HSE06 gives PbGeTeO6 [P312] a V/N of 13.7 Å³/atom.
MEAM (force field) gives MnFe<sub>4</sub> [No. 12] (+3.6% isotropic strain within the (001) plane) a V/N of 12.5 Å³/atom.
LDA predicts that C4H3N3 [Pc] has a V/N of 9.7 Å³/atom. When C4H3N3 (Pc) is measured, the volume is 10.74 Å³/atom (158 K, diffraction).
PBEsol gives TiNbMoAl<sub>2</sub> [No. 2] a V/N of 15.8 Å³/atom.